Compound & Symmetry & System & Theory & Volume [Å³ per atom] & observed \\
\hline
tetragonal Zr2Nb5 & I4/mmm & - & GGA-PBEsol & 18.8 & - \\
tetragonal CsAuCl3 & I4/mcm & spin polarisation off & r2SCAN+rVV10 & 28.7 & CsAuCl3 (Fm-3m): volume 28.61 Å³/atom (diffraction) \\
Li5InO4 & I-42m & - & r2SCAN+rVV10 & 10.0 & - \\
trigonal HfTi2Os3 & P-3m1 & - & r²SCAN & 15.5 & - \\
orthorhombic TaB & Pnma & - & GGA-PBEsol & 11.1 & TaB (Cmcm): volume 11.21 Å³/atom (diffraction) \\
orthorhombic Ca2ErGa3 & Cmcm & - & r²SCAN & 24.8 & - \\
tetragonal ThOs2Si2 & I4/mmm & - & r²SCAN & 17.4 & - \\
tetragonal LaMg4Pd2Pt2 & I4/mmm & - & GGA-PBEsol & 18.5 & - \\
Ca5HgBi3 & P63/mcm & - & r2SCAN+rVV10 & 30.0 & - \\
Cs3Pt2Ge2Br & F-43m & - & r2SCAN+rVV10 & 50.7 & - \\
tetragonal Ti3Nb3HgIn & P4mm & - & r²SCAN & 18.3 & - \\
monoclinic Na2Sr2Ti4VSi2O16(PO4) & C2 & - & r²SCAN & 12.0 & - \\
rhombohedral Bi2TeI & R-3m & - & rev-vdW-DF2 & 37.9 & - \\
tetragonal Hf4Nb3Pt & P4/mmm & - & r²SCAN & 19.3 & - \\
Na3DyCl6 & P21/c & - & r2SCAN+rVV10 & 24.2 & volume 25.48 Å³/atom (293 K, diffraction) \\
orthorhombic NaInTi2O6 & Pmc21 & - & HSE & 10.6 & - \\